Crystal, Space group, Case, Method, Remark, Result, observed
hexagonal HfSi (hafnium monosilicide), P63/mmc, "(11-20) slab, slab thickness = 5.6 Å", PET-OMAD-S (machine-learned potential), -, surface energy σ 1.83 J/m2, -
hexagonal WS2 (tungsten(IV) sulfide), P63/mmc, "2D sheet, 2-layer slab", DFT (LDA), -, E_vac − E_CBM 4.28 eV, "WS2 (R3m): electron affinity = 3.62 eV (film, 1 layer, inverse photoemission with UPS)"
Au, -, "(111) film, about 7 Å thick, with Ni for the outermost Au", RPBE, -, density of states within about 0.2 eV of the Fermi energy 2.247 states/eV per atom; spin polarization near the Fermi level -83.21 %; largest atomic spin magnetic moment 0.774 μ_B, -
cubic MoCoSi, F-43m, -, DFT (PBE), -, lattice constant a 5.547 Å; ρ 7.119 g cm⁻³; average nearest-neighbor distance ⟨d_NN⟩ 2.402 Å; average distance between Mo and its 4 nearest neighbours 2.402 Å, -
orthorhombic HfTiN, Cmmm, -, MACE-MPA-0 (machine-learned potential), without LO-TO splitting, highest Γ-point phonon frequency 568 cm-1, -
monoclinic Cu6AsPS8, Pm, -, PET-OMat-S (machine-learned potential), -, "VRH shear modulus G 32.94 GPa; modulus of elasticity (Hill average) 85.93 GPa; maximum zone-centre phonon frequency ω_max of the modelled cell 440.9 cm-1; E_mix (ref. Cu3PS4 and Cu3AsS4, both Pmn21) 3.069 meV per atom", -
tetragonal K2LaScNb4O12, I4/mmm, -, DFT (PBE), -, ΔE_f -2.59 eV per atom, -
Sc2CaSnO6, R3, "Zn substituting for Sc (site 1 of 2), 1 in 8", mBJ, -, total magnetic moment per cell 1 μ_B; largest atomic spin magnetic moment 0.195 μ_B, -
rock-salt hafnium(III) nitride, Fm-3m, "C atom occupying a N lattice site (C_N), substituted fraction x = 1/16", DFT (PBE), doubtful, substitution energy 0.84 eV, -
C15 CaNi2, Fd-3m, "Hf atom occupying a Ca lattice site (Hf_Ca), substituted fraction x = 1/8", DFT (PBE), -, density of states within about 0.4 eV of the Fermi energy 0.781 states/eV per atom, -
monoclinic NbVO5, Cc, "N atom occupying an O lattice site (N_O) (site 3 of 5), with 10% nitrogen", DFT (r2SCAN), -, total magnetic moment per cell 1 μ_B; largest atomic spin magnetic moment 0.580 μ_B, -
monoclinic Mo4S6TeSe, Cm, "neutral S-on-Mo antisite defect (S_Mo) (site 4 of 4), pure-element reservoirs, 24-atom supercell", DFT (LDA), -, E_f 4.64 eV, -
NiW, -, "(110) slab, thickness of about 9 Å, with substitution of the outermost W by Mn", DFT (r2SCAN), -, total magnetic moment per atom 0.84 Bohr magnetons per atom, -
C14 Mg2Y, -, "neutral missing Y atom (v_Y), simulation box of 36 atoms", DFT (PBEsol), -, density of states within about 0.4 eV of the Fermi energy 1.074 states/eV per atom, -
monoclinic In2GeSiO7, Cm, -, DFT (PBE), -, ΔE_f -1.93 eV per atom, -
ZrTiSi2, Pmn21, "neutral Zr interstitial, 32-atom cell, from the pure elements", DFT (PBEsol), -, E_f 4.36 eV, -